Computed values

HSE06 run on PbZrO3 (P21/c), F substituting for O (next to 3 Zr), 1 in 24 finished: calculated widest gap in the density of states around E_F = 3.508 eV, calculated HOMO-LUMO energy gap ΔE_HL = 0.000 eV
CAM-B3LYP run on SnCdPAs (P1) finished: calculated widest gap in the density of states around E_F = 2.932 eV, calculated HOMO-LUMO energy gap ΔE_HL = 2.932 eV
GW (G0W0@r2SCAN) run on berndtite (tin(IV) sulfide) (P3̄m1), Te(Sn) center, 1/9 substitution finished: calculated widest gap in the density of states around E_F = 1.848 eV, calculated HOMO-LUMO energy gap ΔE_HL = 1.848 eV; vs measured: SnS2 (P-3m1): band gap = 2.1 eV (n-type)
HSE12s run on VCa₂N₃ (Cmc2₁), Va(N)× center (5-fold site), simulation box of 36 atoms (remark: doubtful) finished: calculated widest gap in the density of states around E_F = 1.688 eV
HSE06 run on M-yttrium orthotantalate (C2/c), Ge(Ta) center, 1/4 substitution finished: calculated widest gap in the density of states around E_F = 5.216 eV, calculated HOMO-LUMO energy gap ΔE_HL = 0.000 eV, net spin magnetisation per cell = 1 μB, maximum local spin moment = 0.250 μB; vs measured: undoped YTaO4 (C2/c): band gap = 5.0 eV (transmittance)
HSE06 run on Cd₆SeTe₅ (P3m1) finished: calculated widest gap in the density of states around E_F = 1.273 eV, calculated HOMO-LUMO energy gap ΔE_HL = 1.273 eV
HSE06 run on Cs3RbAg2Bi2 (Pm), neutral Bi vacancy (site 2 of 2), 32-atom cell finished: calculated widest gap in the density of states around E_F = 0.604 eV, calculated HOMO-LUMO energy gap ΔE_HL = 0.426 eV, net spin magnetisation per cell = 1 μB, maximum local spin moment = 0.025 μB
HSE06 run on Bi₂AgRuO₆ (R3), Va(O)× center (site 1 of 2), simulation box of 30 atoms finished: calculated widest gap in the density of states around E_F = 0.799 eV, calculated HOMO-LUMO energy gap ΔE_HL = 0.799 eV, net spin magnetisation per cell = 7 μB, maximum local spin moment = 1.730 μB